Simulation summary

| Compound | Space group | Case | Method | Remark | Result | experimental value |
|---|---|---|---|---|---|---|
| Mo3Zn | Pm-3n | - | PBEsol+DMFT | - | largest lasting moment of a d shell in the paramagnet 0.070 μB; largest instantaneous moment of a d shell 1.765 μB; mass enhancement of the quasiparticles 1.112 | - |
| Sb4SiSe8 | F-43m | - | PBEsol | - | formation energy -0.26 eV per atom | - |
| MgZn7S7Se | P3m1 | - | HSE06 | - | calculated smallest direct gap 2.963 eV; median energy of the optical transitions 7.436 eV | - |
| Ti3PO2 | P-3m1 | - | PBEsol | - | density of states within about 0.2 eV of the Fermi level 0.701 states/eV per atom | - |
| FeCo2Ge | P4/mmm | +1.6% biaxial strain in the (001) plane | WC | - | magnetic moment 1.33 μB per atom | unstrained FeCo2Ge (full-Heusler, Fm-3m): saturation moment per atom = 1.435 μB |
| Pu2Pd2In | P4/mbm | - | PBEsol+D3(BJ) | not the ground state | density of states within about 0.2 eV of the Fermi level 3.187 states/eV per atom; spin polarisation near the Fermi level 81.98 %; largest spin moment on one atom 4.758 μB | - |
| Sr2NiTaO6 | Fm-3m | AFM, alternating (001) planes | PBEsol | - | magnetic moment 0.00 μB per atom | - |
| Sr2MgAl3 | Cm | - | LDA | - | formation energy -0.27 eV per atom | - |
| C28H12F4N4O2S2 | P-1 | under an applied pressure of 3 GPa | r2SCAN+D3(BJ) | doubtful: two programs disagree under rVV10 | hole mass (harmonic mean over directions) 0.969 m_e | - |
| Sr2CoO3Cl | P4/nmm | FM ordering | PBEsol | - | volume 14.9 Å³ per atom | Sr2CoO3Cl (P4/nmm): volume = 15.57 Å³/atom (diffraction) |
| V2Pt2Se5Te3 | P3m1 | - | optB88-vdW | doubtful: it includes the strain energy of another functional's geometry | formation energy -0.38 eV per atom | - |
| RuRhCo2Al4 | I4/mmm | - | r2SCAN | - | density of states within about 0.2 eV of the Fermi level 0.240 states/eV per atom; shear modulus (Hill average) 135.5 GPa; Young's modulus (Hill average) 333.6 GPa; elastic constant C11 387.9 GPa; elastic constant C12 104.7 GPa; elastic constant C13 124.2 GPa | - |